DFT results

Cu3Au-type HfPt3, (001) biaxial strain, ε∥ = -2.25%, ε⊥ = 0
functional: hybrid DFT (HSE06)
lowest optical phonon at the zone centre (negative if imaginary): 124.1 cm⁻¹

CuIn2SbSe2 in I-4m2, No. 119
functional: DFT (r2SCAN)
remark: without LO-TO splitting
highest zone-center phonon frequency: 202 cm-1

Nb6RhAu in Pm-3, No. 200
functional: PET-OMAD-S (machine-learned potential)
formation energy: -0.20 eV/atom

CsAu3Se2 in P-3m1, No. 164
functional: DFT (PBEsol)
lowest optical phonon at the zone centre (negative if imaginary): 36.72 cm⁻¹

Sn4PbGeSi2 in Cm
functional: DFT (PBEsol)
lowest optical phonon at the zone centre (negative if imaginary): 18.62 cm⁻¹

HfRuCoAl in F-43m, No. 216, fixed HfRuIrAl cell
functional: hybrid DFT (HSE06)
remark: doubtful
theoretical smallest direct gap: 0.535 eV

Pb5GeSe6 in C2/m, No. 12
functional: hybrid DFT (HSE06)
theoretical smallest direct gap: 0.696 eV

LuTiNO2 in I212121, No. 24
functional: DFT (r2SCAN)
volume: 11.2 Å³/atom

Li2SnF6 in P-31m, No. 162
functional: DFT (PBEsol)
volume: 10.8 Å³/atom

SrCO3 in C2/m, No. 12
functional: hybrid DFT (HSE06)
formation energy: -2.34 eV/atom
measured: SrCO3 (Pnma): formation enthalpy = -1220.1 kJ/mol, or -2.5291 eV/atom (298 K)

VB2 in R-3m, No. 166, +1.6% strain applied along the [0001] axis
functional: DFT (r2SCAN)
lowest optical phonon at the zone centre (negative if imaginary): 274.3 cm⁻¹

YSO in Cmce, No. 64
functional: SevenNet-l3i5 (machine-learned potential)
formation energy: -2.60 eV/atom

Ti3Ir2Ge3 in P-62m, No. 189
functional: PBEsol+DMFT
largest lasting moment of a d shell in the paramagnet: 0.179 μB
largest instantaneous moment of a d shell: 1.601 μB
mass enhancement of the quasiparticles: 1.149

Ba2Sr2Ag in P4/mmm, No. 123
functional: DFT (PBEsol)
volume: 50.1 Å³/atom

AlBN2 in Pmn21, No. 31, +1% equibiaxial strain in (100)
functional: DFT (r2SCAN)
longest distance from N to its first shell of neighbours: 1.887 Å
strain normal to the (100) plane: -0.468 %

AlBP2 in P-4m2, No. 115, fixed AlBAs2 cell
functional: PET-OMat-S (machine-learned potential)
lowest optical phonon at the zone centre (negative if imaginary): 128.9 cm⁻¹

Ba2CuO2F2 in I4/mmm, No. 139, shear strain of +5.4% between the [110] and [001] directions
functional: SevenNet-l3i5 (machine-learned potential)
lowest optical phonon at the zone centre (negative if imaginary): 81.30 cm⁻¹

Cs2SnCl5Br in I4mm, No. 107
functional: DFT (PBEsol)
remark: doubtful
hole mass (harmonic mean over directions): 1.319 m_e

AgCuZnSiSe4 in I-4, No. 82
functional: HSE12
theoretical band gap: 2.31 eV

ZnO in R3m, No. 160, +3% strain applied along the [0001] axis
functional: PBEsol on HSE06 bands + SOC
electron mobility at 300 K (mean over directions): 372.7 cm²/(V s)
electron mobility at 300 K (along the stress): 395.1 cm²/(V s)
measured: unstrained ZnO (zincite, P63mc): electron mobility = 200 cm²/(V s) (lattice mobility)

Ir2Co5NiGe4 in Fmm2, No. 42
functional: DFT (r2SCAN)
net magnetic moment: 0.58 μB/atom

wurtzite CdS in P63mc, No. 186, -1.5% strain applied along the [1-100] axis
functional: PET-OMat-S (machine-learned potential)
volume: 26.1 Å³/atom
measured: unstrained CdS (P63mc): volume = 25.12 Å³/atom (diffraction)

Ta2TiWSi4 in Pmm2
functional: hybrid DFT (HSE06)
theoretical band gap: 0.00 eV

Sc2HfRu3Si3 in Amm2, No. 38
functional: DFT (PBEsol)
formation energy: -0.97 eV/atom